DFT results

At the PBEsol level, CuPt-ordered InGaP2 (remark: doubtful: it includes the strain energy of another functional's geometry) shows an E_f of -0.27 eV/atom. According to PBEsol, the (100) surface of Si3GeSn2 (Imm2) (8.2 Å film, hydrogen-capped) has an electron affinity of 3.64 eV. In the lab, Si (Fd-3m) shows a volume of 20.02 Å³/atom (298 K, diffraction). At the PBE level, β-tin Si (I41/amd) shows a volume per atom of 15.4 A^3/atom. At the HSE06@PBE level, a (0001) slab of β-Si3N4 (film thickness 7.3 Å) shows an ionization energy of 6.67 eV.